Q: What does a hybrid's calculation of manganese's light (HSE06 ΔSCF on r²SCAN+U's structure, scaled to measurement) give for MgP2O6 in C2/c?
A: The emission energy E_em of Mn²⁺ is 2.1 eV.

Q: What does r²SCAN give for tetragonal Re₂B in I4/mcm, no. 140?
A: The magnetic moment per atom is 0.0 μB per atom.

Task: estimate the r²SCAN result for a neutral missing sulfur atom (v_S) in trigonal HfS₂ in P-3m1, no. 164 (S-rich conditions).
Answer: formation enthalpy 4.0 eV

Q: What does r²SCAN give for trigonal Pb₂Al₂S₃ in P-3m1, no. 164?
A: The magnetic moment per atom is 0.0 μB per atom.

Task: estimate the r²SCAN+rVV10 result for the (02-21) surface of Tl3AsSe3 in R3m.
Answer: E_surf 0.3 J/m^2

Q: What does r²SCAN+rVV10 give for the (011) surface of Y2HfS5 in Pnma?
A: The E_surf is 0.9 J/m^2.

Q: What does HSE give for orthorhombic Gd₃TaO₄N₂ in Cmc2₁, no. 36?
A: The computed lowest direct bandgap is 4.24 eV, the computed SOC-corrected band gap is 4.18 eV, the volumetric mass density is 8.39 g/cc and the energy above the lowest-energy combination of other phases is 78 meV atom⁻¹.

Task: estimate the r²SCAN result for interstitial Cu in Mg6Ti9N16 in P2/m.
Answer: volume change on inserting one Cu atom -1.2 Å³

Task: estimate the r²SCAN result for MgBeAl4Si2N8 in Pm.
Answer: formation enthalpy -1.5 eV/atom

Q: What does r²SCAN give for cubic Ga₄Si₃P₃N₁₃ in P-43n, no. 218?
A: The magnetic moment per atom is 0.0 μB per atom.

Q: What does r²SCAN give for tetragonal Ca₂ThIr₂ in I4/mmm, no. 139?
A: The formation enthalpy is -0.6 eV/atom.

Task: estimate the r²SCAN+rVV10 result for tetragonal BaGa₂Te₄ in I422, no. 97.
Answer: compression modulus 27 GPa

Q: What does HSE give for Ca3AsN in Pnma?
A: The computed band-gap energy is 1.7 eV.

Q: What does r²SCAN give for Mg6SiO8 in Fm-3m?
A: The elastic shear modulus is 121 GPa and the Young's modulus (Y) is 289 GPa.

Task: estimate the r²SCAN+rVV10 result for triclinic GeNb₇S₁₆ in P-1, no. 2.
Answer: compression modulus 45 GPa

Q: What does r²SCAN+D4 give for monoclinic Sb₂As₂OSe₂S₃ in P2₁, no. 4?
A: The volumetric mass density is 4.46 g/cc and the energy above the lowest-energy combination of other phases is 36 meV atom⁻¹.

Q: What does r²SCAN give for LaTaO4 in C2/c?
A: The compression modulus is 137 GPa.

Task: estimate the r²SCAN+rVV10 result for monoclinic RbCoSe₂ in C2/c, no. 15.
Answer: volumetric mass density 4.47 g/cc, energy above the lowest-energy combination of other phases 33 meV atom⁻¹ and cohesive energy of the solid 3.53 eV/atom

Q: What does HSE give for triclinic La₂W₂O₉?
A: The computed band-gap energy is 4.6 eV.

Task: estimate the an optimally tuned hybrid (PBE-based, with a spin-orbit correction) result for orthorhombic ordered TlGaSe₁.₅S₀.₅ in Aea2, no. 41.
Answer: computed difference between the minimum direct gap and the fundamental gap with the optimally tuned hybrid functional 0.04 eV

Task: estimate the r²SCAN+U+rVV10 result for the (001) face of triclinic Ti₇F₂₇ in P1, no. 1.
Answer: E_surf 0.1 J/m^2

Task: estimate the RPBE against the same mixture relaxed again result for trigonal Ti₂C in P-3m1, no. 164 (compare: mixture).
Answer: ΔE_RPBE vs. competing-phase mixture 46 meV atom⁻¹

Q: What does r²SCAN+D4 give for Sb3AsTe2 in P-3m1?
A: The elongation of the equilibrium crystal habit is 1, the ECS flatness is 2.33, the Wulff area fraction of the main facet family is 47 %, the Wulff-averaged surface energy is 0.29 J/m^2, the E_f of a 5 nm nanoparticle is 0.052 eV/atom and the Wulff crystal sphericity is 0.83.

Task: estimate the a hydrogen-like model (on r²SCAN+rVV10's band mass) result for a hydrogen interstitial (Hᵢ) in antiperovskite Sr₃SbN (remark: a hydrogen-like estimate).
Answer: donor ionisation energy (E_C − E_D) 0.01 eV and depth of the defect's deepest level from the nearer band edge 0.01 eV

Task: estimate the PBEsol ΔSCF, scaled to measurement result for monoclinic Ba₂Ca₃Si₂N₆ in C2/m, no. 12.
Answer: estimated lowest 4f→5d absorption energy of Ce³⁺ 1.83 eV

Task: estimate the r²SCAN result for the (100) face of tetragonal Zr₂Ru₄PbSn in P4/mmm, no. 123.
Answer: E_surf 1.9 J/m^2

Q: What does r²SCAN+rVV10 give for orthorhombic ordered Na₀.₅Li₀.₅SnN in Pmn2₁, no. 31?
A: The average volume per atom is 16 A^3/atom.

Task: estimate the r²SCAN result for orthorhombic Ca₆AlSi₂ in Pnma, no. 62.
Answer: site magnetic moment (max.) 0.12 μ_B and net magnetization 0.00 T

Q: What does SCAN give for monoclinic OsSi₂P₄ in Pc, no. 7?
A: The formation enthalpy is -0.4 eV/atom.

Task: estimate the r²SCANh result for Cu5InSi2Se8 in P1.
Answer: computed band-gap energy 1.0 eV

Task: estimate the r²SCAN result for the (102) face of orthorhombic ScZr₂N₃ in Pnma, no. 62.
Answer: work function φ 1.9 eV

Q: What does the study of doping limits (r²SCAN, against HSE06's band edges) give for Ru2TiGe in Fm-3m?
A: The lowest Fermi level attainable by p-type doping, referenced to the VBM is -2.09 eV and the CBM energy minus n-type Fermi-level pinning energy is 0.30 eV.